DFT results

Crystal; Space group; Case; Theory; Result; lab value
Zr3MnO; Pm-3m, cubic; -; AM05; lowest q = 0 optical phonon frequency ν_opt (minus sign if imaginary) 133.6 cm⁻¹; -
TaAl2; Cmmm, orthorhombic; -; PBEsol; volume per atom 15.8 Å³ per atom; -
TiAl3 (titanium trialuminide); P6_3/mmc, hexagonal; -; HSE06; enthalpy of formation -0.35 eV per atom; TiAl3 (I4/mmm): formation enthalpy = -147.7 kJ/mol (298 K, direct reaction calorimetry)
BaSrLuAsO6; F-43m, cubic; -; DSH; computed VBM–CBM gap 6.71 eV; -
VB2 (vanadium diboride); P6_3/mmc, hexagonal; -; OFR2; N(E) within ~0.4 eV of E_F 0.225 states/eV per atom; -
SrThBr6; R-3; +2% biaxial strain in the (0001) plane; B1WC; computed lowest direct band-gap energy E_dir 5.544 eV; -
ordered Sn0.5Ge0.5; P-3m1, trigonal; -; SCAN; "N(E) within ~0.2 eV of E_F 0.213 states/eV per atom; mean Fermi speed 4.492 10⁵ m/s"; -
BeCu2Br4; I-42m, tetragonal; -; GFN1-xTB (tight binding); volume per atom 25.4 Å³ per atom; -